Calculated properties

Q: What does r2SCAN give for NiPtAl2 (P4/mmm)?
A: The atomic volume is 13.2 Å³ per atom.

Q: What does SevenNet-l3i5 (machine-learned potential) give for lithium yttrium scandium telluride (Li$_2$YScTe$_4$) (Imma, no. 74)?
A: The ΔE$_f$ is -1.24 eV/atom.

Q: What does r2SCAN give for Sc$_3$CoIn$_2$ intermetallic (P4/mmm, no. 123)?
A: The near-Fermi-level density of states (DOS, window half-width ≈ 0.2 eV) is 0.366 states/eV per atom, the degree of spin polarisation around E$_F$ is -13.33 % and the largest single-site spin moment (m$_{max}$) is 1.423 Bohr magnetons.

Task: estimate the optB88-vdW result for Ag3AuHg2O8 (P-1).
Answer: hole effective mass m$_h$* harmonically averaged over directions 3.673 m_0

Task: estimate the PBEsol result for praseodymium ruthenium silicide (PrRuSi) (P4/nmm, no. 129) (on the lattice of PrNiSi).
Answer: near-Fermi-level density of states (DOS, window half-width ≈ 0.2 eV) 2.206 states/eV per atom, degree of spin polarisation around E$_F$ 57.08 % and largest single-site spin moment (m$_{max}$) 1.883 Bohr magnetons
Experiment gives unstrained PrRuSi (P4/nmm) an ordered moment of 2.67 μB (for Pr, neutron diffraction).

Task: estimate the HSE06 result for Mo5Ru3Ni2 (Cm).
Answer: near-Fermi-level density of states (DOS, window half-width ≈ 0.2 eV) 0.648 states/eV per atom

Task: estimate the PBEsol+D3 result for triclinic Al4TeSeS2 (P1, #1).
Answer: calculated lowest direct band-gap energy E$_{dir}$ 1.340 eV

Q: What does r2SCAN give for LiTiRhSn intermetallic (F$\bar{4}$3m, no. 216)?
A: The calculated lowest direct band-gap energy E$_{dir}$ is 1.618 eV.

Task: estimate the AM05 result for ScInGaAlAs4 (Pm) (at 0.5 GPa).
Answer: CBM effective mass 0.09 m_0

Q: What does r2SCAN give for BaAs$_2$O$_6$ (C2/c, no. 15) (+0.75% uniaxial strain along [001])?
A: The atomic volume is 14.3 Å³ per atom.

Q: What does MS1 give for titanium vanadium tantalum germanide (TiV$_2$Ta$_3$Ge$_3$) (Amm2, no. 38)?
A: The near-Fermi-level density of states (DOS, window half-width ≈ 0.2 eV) is 0.558 states/eV per atom, the degree of spin polarisation around E$_F$ is 42.19 % and the largest single-site spin moment (m$_{max}$) is 1.289 Bohr magnetons.

Task: estimate the PET-OMat-S (machine-learned potential) result for Zr3Au5 (P4/mmm).
Answer: bulk modulus 136 GPa

Q: What does PBEsol give for SnPb$_4$Se$_3$Te$_2$ (I4mm, no. 107) (+1% biaxial strain in the (001) plane)?
A: The energy relative to the unstrained structure is 2.427 meV per atom and the average of the two in-plane principal stresses (tension taken as positive) is 1.286 GPa.

Q: What does HSE06 give for Re$_3$Pt$_{12}$Ni intermetallic (P4/mmm, no. 123) (remark: doubtful)?
A: The ΔE$_f$ is -0.06 eV/atom.

Q: What does HSE06 give for scandium zinc carbide (Sc$_3$ZnC) (Cmcm, no. 63)?
A: The calculated band-gap energy is 0.00 eV.

Q: What does PBEsol give for Y$_4$FeZn$_3$ intermetallic (P4/mmm, no. 123) (remark: without LO-TO splitting)?
A: The highest-frequency Γ mode without LO–TO splitting is 170 cm^-1.